At the GFN1-xTB (tight binding) level, InP (-1.2% equibiaxial strain in (001)) shows a V/N of 26.4 A^3/atom. In the lab, unstrained InP (F-43m) shows a volume of 25.27 Å³/atom (diffraction).

According to rSCAN, Pb$_4$SiIBr$_3$ [P$\bar{4}$3m] (remark: doubtful) has an average DOS within approximately ±0.2 eV of the Fermi level of 0.240 states/eV per atom.